Computed values

We ran HSE06@PBE on K2Au2Zr2PN3 in Fmm2 (on the lattice of Rb2Au2Zr2PN3) and found that its calculated smallest direct gap is 1.053 eV.
In experiments on C (P63/mmc), the shear modulus is 9.7 GPa (graphite, polycrystal, 298 K, isotropic graphite, extrapolated to zero porosity), the Young's modulus is 1000 GPa (graphite, single crystal, whisker, tensile along whisker axis) and the Poisson's ratio is 0.31 (graphite, polycrystal, 298 K, isotropic graphite, extrapolated to zero porosity). When graphite (C) in P6$_3$/mmc is calculated with GFN1-xTB (tight binding), the Hill-averaged shear modulus G$_H$ is 110.4 GPa, the isotropic Young's modulus in the Voigt–Reuss–Hill (VRH) scheme is 275.2 GPa, the total energy with respect to the diamond structure is 212.6 meV atom⁻¹ and the isotropic Poisson ratio (VRH) is 0.246.
We ran DFT (r2SCAN) on SrAg$_2$Ge$_2$ in I4/mmm and found that its calculated E$_g$ is 0.0 eV.
We ran DFT (PBE) on ordered Sn$_{0.5}$Ge$_{0.5}$BiSbS$_4$ in P2 and found that its ρ$_{calc}$ is 5.074 g/cm3, its avg. NN distance r$_{NN}$ is 2.626 Å, its lattice constant a is 6.836 Å, its b lattice parameter is 8.216 Å, its cell length c is 6.854 Å and its β (conventional cell) is 109.4 deg.
We ran PET-OMat-S (machine-learned potential) on HgMg$_2$S$_2$Se in P3m1 (remark: without LO-TO splitting) and found that its ω$_{max}$(Γ) is 352 1/cm.
When unstrained CoFe (Pm-3m) is measured, the volume is 11.66 Å³/atom (diffraction). When CoFe in P-6m2 (+2% uniaxial strain along [0001]) is calculated with PET-OMAD-S (machine-learned potential), the cell volume per atom is 10 A^3/atom.
We ran WC on NbTiN$_2$ in P4/mmm ((100) in-plane biaxial strain of +2%) and found that its density of states within about 0.2 eV of the Fermi energy is 0.457 states/eV per atom and its mean magnitude of the group velocity on the Fermi surface is 7.802 10⁵ m/s.
When ordered Mo$_{0.25}$W$_{0.75}$ in P2/m is calculated with DFT (PBE), the average distance from the Mo site to its 8 nearest neighbors is 2.753 Å.
When FePt (P4/mmm) is measured, the formation enthalpy is -46 kJ/mol (high-temperature direct synthesis calorimetry). When FePt in Pm$\bar{3}$m is calculated with DFT (PBE) (remark: not the ground state), the formation enthalpy is -0.1 eV atom⁻¹.
When Hf$_5$CuSn$_3$ in P6$_3$/mcm ((0001) in-plane biaxial strain of +1%) is calculated with DFT (r2SCAN), the density of states within about 0.4 eV of the Fermi energy is 0.680 states/eV per atom, the E(ε) − E(0) is 3.656 meV atom⁻¹ and the average in-plane stress (tensile positive) is 2.760 GPa.
When ordered Al$_{0.125}$In$_{0.125}$Ga$_{0.75}$Sb in F$\bar{4}$3m ((110) in-plane biaxial strain of +3%) is calculated with PET-OMat-S (machine-learned potential), the cell volume per atom is 32 A^3/atom.
We ran PET-OMat-S (machine-learned potential) on Hf3Ni4 in R-3 and found that its elastic constant C$_{44}$ is 40.02 GPa.
When HfCrNbN$_3$ in I4mm is calculated with LAK, the density of states within about 0.2 eV of the Fermi energy is 0.327 states/eV per atom, the near-E$_F$ spin polarization is 0.92 % and the largest on-site spin moment is 2.971 μ_B.
When layered LiNbO$_2$ (1.5 GPa) is calculated with DFT (r2SCAN), the directional harmonic mean hole mass ⟨1/m$_h$*⟩⁻¹ is 0.657 mₑ.
We ran DFT (PBE) on Co$_2$PI in P$\bar{6}$m2 (15 GPa) and found that its calculated E$_g$ is 0.0 eV.
We ran WC on NiAg in R$\bar{3}$m (uniaxial strain ε = +1.5% along [0001]) (remark: doubtful) and found that its density of states within about 0.2 eV of the Fermi energy is 1.023 states/eV per atom.
We ran GFN1-xTB (tight binding) on PbSi$_7$C$_8$ in P3m1 (5 GPa) and found that its softest optical mode frequency at q = 0 (negative if unstable) is 59.38 1/cm.
When BaSeO$_3$ in P2$_1$/m is calculated with DFT (PBEsol), the B$_0$ is 49 GPa.
We ran DFT (PBE) on ordered GaP$_{0.875}$Sb$_{0.125}$ in Cm and found that its cell volume per atom is 22 A^3/atom.
We ran DFT (r2SCAN) on ordered Ta$_{0.75}$Nb$_{0.25}$C in C2/m (uniaxial strain ε = +0.5% along [001]) and found that its longest Nb–neighbour distance in the first coordination sphere is 2.256 Å and its mean lateral strain ε$_{lat}$ is -0.121 %.
We ran DFT-LDA on Ba$_2$ScTaO$_6$ in P4/mmm and found that its ρ$_{calc}$ is 7.291 g/cm3, its avg. NN distance r$_{NN}$ is 2.153 Å, its lattice constant a is 4.063 Å, its cell length c is 8.229 Å and its average distance from the Sc site to its 6 nearest neighbors is 2.079 Å.
When ordered Ta$_{0.5}$Nb$_{0.5}$N in Imm2 is calculated with BLYP (remark: doubtful: it includes the strain energy of another functional's geometry), the formation enthalpy is -1.0 eV atom⁻¹.
We ran DFT (PBEsol) on ordered Ga$_{0.5}$Al$_{0.5}$N in P$\bar{4}$m2 and found that its calculated smallest direct gap is 2.707 eV.
When SnC in P63mc (at 8 GPa) is calculated with DFT (r2SCAN), the cell volume per atom is 15 A^3/atom.
When ZrNb$_7$N$_8$ in P2/m is calculated with PET-OMat-S (machine-learned potential), the cell volume per atom is 11 A^3/atom.
When ordered AlP$_{0.5}$As$_{0.5}$ in P$\bar{4}$m2 is calculated with DFT (PBE) (remark: doubtful), the CBM effective mass is 0.33 mₑ.
When Fe$_2$CoPd in P4/mmm is calculated with DFT (PBE), the magnetic moment per atom is 1.9 Bohr magnetons per atom.
We ran DFT-LDA on a freestanding sheet of ordered SnS$_{1.5}$Se$_{0.5}$ and found that its calculated smallest direct gap is 1.033 eV.
We ran DFT (PBE) on cubic perovskite SrTiO$_3$ (in the unit cell of BaTiO$_3$) (remark: doubtful) and found that its directional harmonic mean hole mass ⟨1/m$_h$*⟩⁻¹ is 1.246 mₑ.
In experiments on unstrained InP (F-43m), the volume is 25.41 Å³/atom (diffraction). When zinc-blende InP in F-43m (-0.75% uniaxial strain along [110]) is calculated with DFT (PBEsol), the cell volume per atom is 25 A^3/atom.
When Mn2PI in Cm (-1% uniaxial strain along [100]) is calculated with DFT (PBE), the largest on-site spin moment is 3.722 μ_B, the E(ε) − E(0) is 0.573 meV atom⁻¹ and the uniaxial stress σ (positive in tension) is -0.802 GPa.
When MgAl$_2$N$_2$F$_2$ in F$\bar{4}$3m is calculated with PBE+D3(BJ) (remark: doubtful: it includes the strain energy of another functional's geometry), the formation enthalpy is -1.8 eV atom⁻¹.